Computed values

| Compound | Symmetry | System | Method | Remark | Result | measured |
|---|---|---|---|---|---|---|
| tetragonal Si2SnGe | P-4m2, No. 115 | - | WC | doubtful: it includes the strain energy of another functional's geometry | energy relative to the composition-weighted average of SiSn and SiGe in their F-43m forms 34.05 meV/atom | - |
| MoSeTe | P-6m2 | P substituting for Te, 1 in 8 | PET-MAD-S 1.6+D3(BJ) (machine-learned potential) | - | energy of substitution -0.11 eV | - |
| hexagonal VCoTe4 | P-6m2, No. 187 | molybdenum-for-vanadium substitution, 1 in 4 | rev-vdW-DF2 | - | a-axis lattice constant 3.599 angstrom; c 12.87 angstrom; average of the 6 shortest interatomic distances from the doping site 2.728 angstrom; lattice volume change on a per-atom basis -0.501 % | - |
| monoclinic NbFeTe3 | P21/m, No. 11 | - | PBE+D3(BJ) | - | average spacing between adjacent layers 6.764 angstrom | - |
| 3R-moly disulfide | R3m, No. 160 | atomically thin sheet, 2 layers | LDA | - | calculated energy gap 1.12 eV | - |
| orthorhombic MoW2Si6 | C222, No. 21 | - | HSEsol | - | calculated energy gap 0.35 eV | - |
| rhombohedral ZnMgSe2 | R3m, No. 160 | - | r2SCAN | - | formation energy from the elements -1.14 eV per atom | - |
| rhombohedral CrTiI6 | R3, No. 146 | atomically thin sheet, 3 layers | PBE+D3(BJ) | - | average nearest-neighbor distance 2.741 angstrom; thickness d from the bottommost to the topmost atom 16.20 angstrom; average spacing between adjacent layers 6.510 angstrom | - |
| trigonal PbSi2Ge3 | P3m1, No. 156 | neutral native germanium interstitial, 24-atom cell | r2SCAN | - | D(E) averaged from about 0.4 eV below to about 0.4 eV above E_F 0.178 states/eV per atom | - |
| NiCo2Ir | - | (100) surface slab, about 10 Å thick ({100} on the underlying tetragonal axes), with Rh for the outermost Co | RPBE | - | net spin moment 1.10 Bohr magnetons per atom | - |
| rhombohedral Cd2SSe | R-3m, No. 166 | - | LDA | - | D(E) averaged from about 0.4 eV below to about 0.4 eV above E_F 0.152 states/eV per atom | - |
| FeB-type titanium monosilicide(100) surface | - | 6.5 Å film | PBE | doubtful | D(E) averaged from about 0.2 eV below to about 0.2 eV above E_F 0.589 states/eV per atom | - |
| trigonal Nb3Ta2TiN6 | P3m1, No. 156 | chlorine-for-nitrogen substitution (site 5 of 6), 16.7% Cl | vdW-DF-cx | - | D(E) averaged from about 0.4 eV below to about 0.4 eV above E_F 0.361 states/eV per atom | - |
| monoclinic TiZrSi2 | P21/m, No. 11 | - | MACE-MPA-0 (machine-learned potential) | - | min. optical phonon freq. at Γ (imag. as negative) 132.8 1/cm | - |
| MnAlGe (manganese aluminum germanide) | - | (100) surface slab, about 10 Å thick, with Cr for the outermost Mn | PBE+rVV10L | - | D(E) averaged from about 0.2 eV below to about 0.2 eV above E_F 0.539 states/eV per atom; spin polarisation near the Fermi level -10.90 %; max. atomic spin moment m_s 2.511 Bohr magnetons | - |
| tetragonal HfTiO4 (hafnium titanate) | I41md, No. 109 | - | PBEsol | - | formation energy from the elements -3.37 eV per atom | HfTiO4 (orthorhombic alpha-PbO2 type, disordered, Pbcn): formation enthalpy -2034 kJ/mol (powder, 298 K, oxide-melt solution calorimetry with tabulated oxide enthalpies) |
| tetragonal Tl2Au | I4/mcm, No. 140 | - | PBE | - | a-axis lattice constant 7.431 angstrom; c 5.756 angstrom; density 12.66 g/cm³; average nearest-neighbor distance 3.065 angstrom; mean separation ⟨d⟩ between thallium and its 15 closest neighbors 3.569 angstrom | a = 7.07, c = 5.55 Å (CuAl2 type (C16), metastable, splat cooled) |
| wurtzite cadmium monosulfide(10-10) surface | - | 14.3 Å film | PBEsol | - | calculated lowest direct bandgap 1.340 eV | bulk CdS (greenockite, P63mc): band gap 2.4 eV |
| CrB-type tantalum monoboride(001) surface | - | 4.7 Å film | PBEsol | - | average nearest-neighbor distance 2.065 angstrom; extent of the slab's atomic coordinates along the surface normal 2.999 angstrom; minimum interatomic distance 1.804 angstrom | - |
| monoclinic NbTaLu2O8 | P2, No. 3 | - | PBEsol | doubtful | electron effective mass 4.72 mₑ | - |
| rhombohedral RuBiO3(11-20) surface | R3c, No. 161 | 8.7 Å film | PBE | - | D(E) averaged from about 0.2 eV below to about 0.2 eV above E_F 0.705 states/eV per atom | - |
| cubic MgLa3(111) surface | Pm-3m, No. 221 | 8.7 Å film | optB88-vdW | - | D(E) averaged from about 0.2 eV below to about 0.2 eV above E_F 1.264 states/eV per atom | - |
| monoclinic InAl5P6 | Cm, No. 8 | - | PBEsol | - | minimum interatomic distance 2.355 angstrom | - |
| hexagonal AuScSi | P-6m2, No. 187 | - | LDA | doubtful: the average over energy may be far from the value at the Fermi level itself, and can even change the other way | D(E) averaged from about 0.4 eV below to about 0.4 eV above E_F 0.457 states/eV per atom | - |
| monoclinic VNbO5 | Cm, No. 8 | tantalum-for-niobium substitution, 1 in 4 | r2SCAN+rVV10 | - | energy of substitution -0.61 eV | - |
| rhombohedral Ag3SBr (silver sulfobromide) | R3, No. 146 | tellurium-for-sulfur substitution, 1 in 7 | r2SCAN | - | a-axis lattice constant 6.807 angstrom; c 8.486 angstrom; average of the 6 shortest interatomic distances from the doping site 2.776 angstrom; lattice volume change on a per-atom basis 1.517 % | - |
| tetragonal LiAlO2 (lithium aluminium oxide) | P41212, No. 92 | neutral lithium vacancy defect, 32-atom cell, from the pure elements | PBE | doubtful: it includes the strain energy of another functional's geometry | defect formation energy 5.21 eV | - |
| tetragonal WGeSi(100) surface | I4mm, No. 107 | 8.1 Å film | PBEsol | - | electron work function 4.91 eV | - |
| triclinic GaIn3P2As2 | P1, No. 1 | cadmium-for-indium substitution (site 2 of 3), 1 in 12 | PBE | - | energy of substitution 0.78 eV | - |
| rock-salt zirconium(III) nitride | - | - | PBEsol | - | Poisson's ratio (Voigt–Reuss–Hill average) 0.254; longitudinal acoustic velocity (polycrystalline average) 8.075 km s⁻¹; polycrystalline shear wave velocity 4.638 km s⁻¹; Θ_D (elastic) 673.4 K | Poisson's ratio 0.25, Debye temperature 515 K (calorimetric, heat capacity) |
| ZrGe2Si3N8 | C2/m | - | PBE | - | formation energy from the elements -0.44 eV per atom | - |
| cubic Pt3Cd(111) surface | Pm-3m, No. 221 | 9.2 Å film | PBEsol | - | surface energy γ 1.46 J m⁻² | - |